Calculated properties

Q: What does PBEsol+D3(BJ) give for magnesium ditelluride (MgTe2) (#194)?
A: The volume per atom is 30.8 Å3/atom.
As measured, MgTe2 (Pa-3) has a volume of 28.89 Å³/atom (diffraction).

Q: What does GGA-PBE give for SnIn2SiO6 (I4/m)?
A: The density of electronic states g(E) within roughly 0.2 eV on either side of the Fermi level is 0.290 states/eV per atom.